formula & symmetry & system & theory & remark & result & measured \\
\hline
BiRh2Fe2Ba2As3 & C2, #5 & - & PBEsol & - & electronic density of states near the Fermi level (within about 0.2 eV) 0.620 states/eV per atom; shear modulus (VRH average) 36.42 GPa; isotropic Young's modulus in the Voigt–Reuss–Hill (VRH) scheme 94.09 GPa; Poisson's ratio (Voigt–Reuss–Hill average) 0.292; longitudinal sound speed in the polycrystalline material 3.926 km s⁻¹; S-wave velocity of the polycrystalline material 2.130 km s⁻¹ & - \\
Na3TeF & Pm-3m, #221 & - & r²SCAN & without LO-TO splitting & highest phonon wavenumber at q = 0 (without LO–TO splitting) 244 1/cm & - \\
zinc-blende AlN & - & +2% biaxial strain parallel to (001) & GW (G0W0 from PBE) & - & calculated lowest direct band-gap energy E_dir 5.348 eV & AlN (F-43m): smallest direct gap = 5.93 eV (film, spectroscopic ellipsometry) \\
InGaBi2O8 & P-1 & - & HSE06 & - & E_form -1.12 eV atom⁻¹ & - \\
AlGa2P3 & P63mc, #186 & - & PET-OMat-S (machine-learned potential) & - & isotropic average of the lattice thermal conductivity tensor at room temperature 49.25 W/m·K; lattice contribution to the thermal conductivity normal to the c axis at room temperature 53.67 W/m·K; c-axis component of the lattice thermal conductivity tensor at room temperature 40.43 W/m·K; mean phonon thermal conductivity κ_ph at room temperature, excluding phonon-isotope scattering 50.59 W/m·K & - \\
Ga3InN3As & Cm, #8 & - & PET-OMAD-S (machine-learned potential) & - & Debye temperature (elastic) 411.1 K & - \\
SnZnCu2S2Se2 & Fmm2, #42 & - & LDA & - & volume per atom 20.5 Å3/atom & - \\
Ca2Rh3Pd & R-3m & - & HSE06 & - & E_form -0.52 eV atom⁻¹ & - \\
Sc3InN4 & Cmmm & - & PBEsol & without LO-TO splitting & highest phonon wavenumber at q = 0 (without LO–TO splitting) 619 1/cm & - \\
MgSO4 & I41/amd & - & HSE06+BSE & - & exciton binding energy (lowest direct state) 1.214 eV; refractive index at 589 nm including excitonic effects 1.727 & MgSO4 (orthorhombic, Cmcm): refractive index = 1.56 (at 589 nm, single value) \\
ZrNa2As2 & P-3m1, #164 & - & PET-OMat-S (machine-learned potential) & - & E_form -0.60 eV atom⁻¹ & - \\
ZnAg2MgCa & F222, #22 & - & BEEF-vdW & - & electronic density of states near the Fermi level (within about 0.4 eV) 0.478 states/eV per atom & - \\
HfAuLi2 & F-43m & on the lattice of HfAuZn2 & LDA (VWN) & - & calculated electronic band gap 0.00 eV & - \\
GdFe2Si2 & I4/mmm & on the lattice of LaFe2Si2 & r²SCAN & doubtful; without LO-TO splitting & highest phonon wavenumber at q = 0 (without LO–TO splitting) 405 1/cm & - \\
Ni2PdSe4 & Cmmm & - & r2SCAN+rVV10 & - & volume per atom 17.7 Å3/atom & - \\
RbSe & P-6m2, #187 & - & PBEsol0 & - & calculated electronic band gap 2.38 eV & - \\
Ta2Si & I4/mcm, #140 & biaxially strained by +2.4% in the (110) plane, cell otherwise fixed & PBEsol & - & electronic density of states near the Fermi level (within about 0.2 eV) 0.573 states/eV per atom; energy relative to the unstrained structure 28.36 meV/atom; avg. in-plane stress (+ = tension) 11.25 GPa & - \\
AlCuPtRu & Pmmm, #47 & - & AM05 & - & E_form -0.38 eV atom⁻¹ & - \\
AgRb2CsF4 & Imm2, #44 & - & PBEsol & - & electron band mass 0.63 m0 & - \\
ScAgPb & F-43m & - & r²SCAN & - & E_form -0.34 eV atom⁻¹ & - \\
NiAuLaCa & Amm2, #38 & - & PBEsol & - & volume per atom 23.7 Å3/atom & - \\
RhCoLa & Imma, #74 & lattice fixed to that of LaIrRh & r²SCAN & - & lowest ω_opt(Γ) (< 0 if imaginary) 78.46 1/cm & - \\
ordered In0.75Al0.25P & Amm2, #38 & - & PBEsol & without LO-TO splitting & highest phonon wavenumber at q = 0 (without LO–TO splitting) 393 1/cm & - \\
ordered Al0.5In0.5P0.25As0.25Sb0.5 & Fmm2, #42 & uniaxial [100] strain of +1% & HSE06 & without LO-TO splitting & highest phonon wavenumber at q = 0 (without LO–TO splitting) 359 1/cm & - \\
ordered Mg0.5Hg0.5SnP2 & I-4, #82 & +1.6% strain along the [001] axis, no transverse cell relaxation & HSE06 & - & lowest ω_opt(Γ) (< 0 if imaginary) 55.33 1/cm & - \\
AlAgZr2 & I4/mmm, #139 & lattice fixed to that of Zr2ZnAl & AM05 & - & calculated electronic band gap 0.00 eV & - \\
ordered Sn0.25Ge0.75 & P-4m2, #115 & +0.5% biaxial strain parallel to (001) & HSE06 & - & calculated electronic band gap 0.00 eV & - \\
AcGaF6 & R-3m & at 8 GPa & r2SCAN+SOC & - & volume per atom 12.0 Å3/atom & - \\
CuCsF5 & Immm, #71 & - & PBEsol & - & bulk elastic modulus 25 GPa & - \\
Sc2CF2 & R-3m, #166 & +1.5% biaxial strain parallel to (0001) & r2SCAN+D3(BJ) & - & lowest ω_opt(Γ) (< 0 if imaginary) 171.4 1/cm & - \\
HfBC & P63/mmc, #194 & - & PET-OMat-S (machine-learned potential) & - & E_form -0.34 eV atom⁻¹ & - \\
TiCs2I2Br4 & I4/mmm, #139 & - & DD-RSH-CAM+SOC & - & calculated electronic band gap 3.27 eV & TiCs2I2Br4 (alloy, Fm-3m): optical gap = 1.13 eV (indirect optical onset) \\